Calculated properties

| Compound | Space group | Case | Theory | Theoretical band gap [eV] | measured |
|---|---|---|---|---|---|
| elemental antimony | - | (0001) surface slab, ca. 15 Å thick, outermost antimony exchanged for bismuth | DFT-PBEsol | 0.0 | - |
| (010) monoclinic digallium trisulfide surface | - | 6.3 Å thick | PBE0@PBE | 3.8 | bulk Ga2S3 (monoclinic, Cc): band gap 3.05 eV (single crystal, 300 K, thermoreflectance) |
| tetragonal InKTe2 | I4/mcm | - | PBEsol+D3(BJ) | 1.0 | - |
| MnBiSbTe4 | R3m | sheet, 2 layers | SCAN | 0.4 | - |
| rocksalt cadmium monosulfide | Fm-3m | - | PBE+SOC | 0.2 | CdS (phase not stated): band gap 2.3 eV (Pt-loaded photocatalyst) |
| monoclinic SnSSe | P2/m | - | PBE0 | 2.1 | SnSSe (alloy, P-3m1): band gap 1.59 eV (nanostructure, diffuse reflectance) |
| tetragonal GaSc3N4 | I4/mmm | - | DFT-HSE06 | 1.7 | - |
| (001) beta-TaNO surface | P2_1/c | 10.3 Å thick | DFT-r2SCAN | 2.2 | bulk TaNO (P21/c): band gap 2.5 eV (approximate value) |